First-principles data

At the r2SCAN+rVV10 level, alpha-TeO2 [P41212] shows a static dielectric constant κ of 21.9. As measured, TeO2 (P41212) has a static permittivity of 23.4 (single crystal, 298 K). According to r2SCAN+D3, orthorhombic GeS [No. 62] (remark: D3 may have made this false) has a static dielectric constant κ of 16.4. As measured, it has a static permittivity of 25.1 (along c). At the PBE0 level, monoclinic Ga2SrO4 [No. 14] shows a static dielectric constant κ of 10.1. In the lab, Ga2SrO4 (P21/c) shows a static permittivity of 9.2 (ceramic, microwave frequency, sintered at 1275 C). According to DFT (PBE), paraelectric SbSI has a static dielectric constant κ of 88.3. As measured, SbSI (phase not stated) has a static permittivity of 2200 (273 K). At the B3LYP level, ZnO shows a static dielectric constant κ of 8.8. Experimentally, it has a static permittivity of 8.8 (298 K). According to r2SCAN+D4, cubic BaF2 [Fm-3m] has a static dielectric constant κ of 7.6. Measurements on it find a static permittivity of 7.32 (fluorite, 298 K). According to B3LYP, orthorhombic NbBiO4 [No. 52] has a static dielectric constant κ of 40.7. Experiment gives it a static permittivity of 42.7 (ceramic, microwave, with 0.8 wt% V2O5 sintering aid, sintered 960 C). At the revPBE level, beryllonite (BeNaPO4) shows a static dielectric constant κ of 7.6.